DFT results

At the DFT-HSE06 level, Al3AsSb2 (P-4m2) shows a theoretical smallest direct gap of 1.400 eV and a hole mass (harmonic mean over directions) of 0.223 m_e.

According to BLYP, IrLaNaSr2 (P4/mmm, no. 123) (lattice parameters set to Sr2CaLaIr values) has a density of states within about 0.2 eV of the Fermi level of 0.581 states/eV per atom.

According to optB86b-vdW, NbW (P2_1/m, no. 11) has a density of states within about 0.2 eV of the Fermi level of 0.660 states/eV per atom and a mean Fermi velocity of 6.207 10⁵ m/s.

At the DFT-PBEsol level, Cu2CaSe2 (C2/m, no. 12) shows a highest zone-centre vibration of the computed cell of 222.4 cm⁻¹.

At the r2SCAN+D3(BJ) level, Al2InSb3 (Imm2, no. 44) shows a volume of 31 Å³ per atom.

At the HSEsol level, Ag2AuCo (R3m, no. 160) shows a net moment of 0.5 μB per atom.

According to MEAM (force field), L12 PtNi3 (Pm-3m) (+1% biaxial strain in the (001) plane) has a volume of 12 Å³ per atom.

At the DFT-r2SCAN level, cotunnite (PbCl2) (under 2 GPa pressure) shows a volume of 25 Å³ per atom. When PbCl2 (Pnma) at ambient pressure is measured, the volume is 25.91 Å³/atom (diffraction).